First-principles data

Task: estimate the r2SCAN+rVV10 result for tetragonal TaAsO₅ (P4/nmm) ([110] axis strained uniaxially by -2.4%).
Answer: energy relative to the unstrained cell 3.610 meV/atom and uniaxial stress, positive in tension -3.743 GPa

Q: What does r2SCANh give for tetragonal beryllium telluride (BeTe) (P4/nmm)?
A: The calculated band gap is 2.7 eV.
Measurements on BeTe (zinc blende, F-43m) find a band gap of 2.8 eV (300 K, indirect, optical reflection).

Task: estimate the vdW-DF3-opt1 result for C54 TiSi2 (Fddd).
Answer: calculated band gap 0.0 eV
Measurements on it find a band gap of 0 eV (a metal, no gap).

Task: estimate the DFT (PBEsol) result for tetragonal ordered CsLiSe₀.₅Te₀.₅ (P4mm).
Answer: volume 31 Å³ per atom

Task: estimate the DFT (r2SCAN) result for hexagonal ordered Zn₀.₇₅Mg₀.₂₅ (P6₃/mmc) (in the unit cell of Zn₃Al).
Answer: mean distance to the nearest neighbour 2.669 Å and mean distance from the Mg site to its 12 nearest neighbours 2.772 Å

Q: What does AM05 give for monoclinic ordered Ba₀.₂₅Sr₀.₅Ca₀.₂₅Se (P2/m) ([100] axis strained uniaxially by -3%)?
A: The volume is 30 Å³ per atom.

Q: What does DFT (r2SCAN) give for monoclinic monocalcium gallate (CaGa₂O₄) (P2₁) (remark: without LO-TO splitting)?
A: The top optical phonon is 787 cm⁻¹.

Task: estimate the r2SCAN+D3(BJ) result for MgCd2AsClI2 (Pm).
Answer: mean electron mass 0.24 electron masses

Q: What does DFT (r2SCAN) give for orthorhombic ZnCa₃O₄ (Cmmm)?
A: The mean electron mass is 0.36 electron masses.

Q: What does rev-vdW-DF2 give for monoclinic AsTe₂ (P2₁)?
A: The density of states within about 0.4 eV of the Fermi level is 0.264 states/eV per atom.

Task: estimate the rVV10 result for tetragonal tungsten(IV) oxide (WO₂) (I4/mmm).
Answer: volume 10 Å³ per atom
Experiment gives WO2 (P21/c) a volume of 11.09 Å³/atom (diffraction).

Task: estimate the DFT (PBEsol) result for TiMoSi4 (F222).
Answer: resistivity at 300 K 24 μΩ cm

Q: What does DFT (r2SCAN) give for hexagonal Ga₂Pd₄ZrSc (P6̄m2)?
A: The energy of formation is -0.8 eV per atom.

Q: What does DFT (PBEsol) give for cubic Cu₄AgZr (F4̄3m)?
A: The volume is 14 Å³ per atom.

Task: estimate the DFT (LDA) result for BaGeF4 (Amm2) (remark: doubtful: it includes the strain energy of another functional's geometry).
Answer: energy of formation -3.2 eV per atom

Q: What does mBJ give for orthorhombic aluminum orthoarsenate (AlAsO₄) (Cmmm)?
A: The calculated band gap is 3.3 eV.

Task: estimate the DFT (PBEsol) result for delafossite ScCuO2 (R-3m) (-3.6% uniaxial strain along [0001], other dimensions held).
Answer: energy relative to the unstrained cell 21.70 meV/atom and uniaxial stress, positive in tension -15.27 GPa

Q: What does PBEsol+DMFT give for tetragonal ordered Ta₀.₅Nb₀.₅W₃ (P4/mmm)?
A: The largest lasting moment of a d shell in the paramagnet is 0.068 μB, the largest instantaneous moment of a d shell is 1.692 μB and the mass enhancement of the quasiparticles is 1.007.

Task: estimate the DFT (r2SCAN) result for orthorhombic NiNb₄ (Fmmm) (at 12 GPa) (remark: without LO-TO splitting).
Answer: top optical phonon 274 cm⁻¹

Task: estimate the hybrid DFT (HSE06) result for tetragonal Ru₂IrNb₃ (P4/mmm).
Answer: bulk modulus 263 GPa

Task: estimate the DFT (LDA) result for trigonal AuRu (P3̄m1).
Answer: volume 15 Å³ per atom

Task: estimate the DFT (LDA) result for orthorhombic CaB₂S₄ (Cccm).
Answer: mean electron mass 0.57 electron masses

Task: estimate the hybrid DFT (HSE06) result for NaH (P63/mmc).
Answer: calculated smallest direct gap 3.730 eV

Q: What does DFT (PBEsol) give for tetragonal AgNi₅ (P4/mmm)?
A: The net moment is 0.5 μB per atom.

Q: What does MS1 give for cubic Sn₃C₅ (P4̄3m)?
A: The energy of formation is 1.2 eV per atom.

Q: What does DFT (PBEsol) give for In5PAs4 (R3m)?
A: The calculated band gap is 0.0 eV.

Q: What does hybrid DFT (HSE06) give for Sr2LaFeO6 (Fm-3m) (remark: not the ground state)?
A: The calculated band gap is 2.3 eV.

Q: What does hybrid DFT (HSE06) give for tetragonal TiGeSi (P4/mmm)?
A: The density of states within about 0.2 eV of the Fermi level is 0.506 states/eV per atom.

Q: What does SevenNet-0 (machine-learned potential) give for orthorhombic Bi₂OS₂ (Ibam)?
A: The volume is 22 Å³ per atom.

Q: What does RS-DDH+SOC give for GaAlN2 (R3m) (+2% biaxial strain in the (10-10) plane, other dimensions held)?
A: The calculated band gap is 3.8 eV.

Q: What does hybrid DFT (HSE06) give for trigonal GaIn₂As₂Sb (P3m1) ([0001] axis strained uniaxially by -1.6%)?
A: The density of states within about 0.2 eV of the Fermi level is 0.036 states/eV per atom.

Q: What does B3LYP+SOC give for orthorhombic ordered In₀.₂₅Ga₀.₇₅As₀.₅Sb₀.₅ (Amm2)?
A: The volume is 29 Å³ per atom.